At the MACE-MPA-0 (machine-learned potential) level, Ni<sub>4</sub>CdSc [F-43m] (on the lattice of ScMnNi4) shows a lowest zone-center optical phonon frequency (negative if imaginary) of 117.2 cm^-1.

Experimentally, Hf3N4 (cubic (c-Hf3N4), I-43d) has a band gap of 1.8 eV. According to HSE06 hybrid DFT, spinel hafnium(IV) nitride has a calculated minimum vertical band gap of 2.093 eV.

According to r2SCAN meta-GGA, Be<sub>2</sub>Li<sub>3</sub>NaS<sub>4</sub> [Cm] has a hole effective mass (harmonic mean over directions) of 0.987 m_0, a highest zone-center phonon frequency of the computed cell of 596.5 cm^-1 and a mixing energy relative to Na<sub>2</sub>BeS<sub>2</sub> and Li<sub>2</sub>BeS<sub>2</sub> in the Ibam structure of 15.16 meV per atom.

According to r2SCAN+D3(BJ)+SOC, ordered ZnS<sub>0.75</sub>Te<sub>0.25</sub> [Amm2] has a heat of formation of -0.84 eV atom⁻¹.

At the LDA (VWN) level, SrBaBr2 [R-3m] shows an electronic DOS in a window of about ±0.2 eV centered on the Fermi energy of 0.677 states/eV per atom and an average electron speed at the Fermi level of 2.460 10⁵ m/s.

At the GAM level, LiCeGe [P6<sub>3</sub>/mmc] (remark: doubtful) shows a lowest zone-center optical phonon frequency (negative if imaginary) of 65.89 cm^-1.

According to DFT (PBEsol), Ga<sub>5</sub>As<sub>4</sub>Bi [Imm2] has a lowest zone-center optical phonon frequency (negative if imaginary) of 35.40 cm^-1.

At the DFT (PBEsol) level, CdSiBi<sub>2</sub> [I-42d] (+2% uniaxial strain along [100], other dimensions held) shows a strain energy E<sub>s</sub> of 2.360 meV per atom and a σ (uniaxial, tension positive) of 1.133 GPa.

According to SOGGA, GaSr<sub>2</sub>BaO [P4/mmm] has a cell volume per atom of 27.4 Å3/atom.

According to GFN1-xTB (tight binding), Al<sub>2</sub>B<sub>5</sub>N<sub>6</sub>P [R3m] (+3% biaxial strain in the (0001) plane, other dimensions held) has an electronic DOS in a window of about ±0.4 eV centered on the Fermi energy of 0.052 states/eV per atom, a strain energy E<sub>s</sub> of 21.26 meV per atom and a mean in-plane stress σ<sub>∥</sub> (positive = tensile) of 12.58 GPa.

At the PET-OMat-S (machine-learned potential) level, GaAlPd<sub>2</sub>Te<sub>8</sub> [P-1] shows a cell volume per atom of 26.3 Å3/atom.

When AuSrSi3 (I4mm) is measured, a = 4.409, c = 9.947 Å. At the r2SCAN meta-GGA level, AuSrSi<sub>3</sub> [I4mm] shows a density of 6.318 g/cm3, an average nearest-neighbor distance ⟨d<sub>NN</sub>⟩ of 2.672 Å, a unit-cell edge length a of 4.408 Å, a lattice parameter c of 9.977 Å and a first-shell ⟨d⟩ at the Si site of 2.527 Å.

According to MACE-MPA-0 (machine-learned potential), CdZnGe<sub>2</sub>Bi<sub>4</sub> [I-4] (-3% biaxial strain in the (001) plane) has a strain energy E<sub>s</sub> of 5.006 meV per atom and a mean in-plane stress σ<sub>∥</sub> (positive = tensile) of -0.771 GPa.

According to rVV10, In<sub>2</sub>RaBr<sub>6</sub> [R3] has a cell volume per atom of 38.6 Å3/atom.

According to HSE06 hybrid DFT, VW<sub>2</sub>TaP<sub>4</sub> [P-6m2] has a calculated electronic band gap of 0.00 eV.

At the Stillinger-Weber (force field) level, Zn<sub>2</sub>Hg<sub>2</sub>SeTe<sub>3</sub> [P-4m2] shows a shear modulus (VRH average) of 17.94 GPa, an E<sub>Hill</sub> of 48.10 GPa, a C<sub>11</sub> of 67.54 GPa, a C<sub>12</sub> of 35.29 GPa, a C<sub>13</sub> of 43.96 GPa and a C<sub>33</sub> of 74.53 GPa.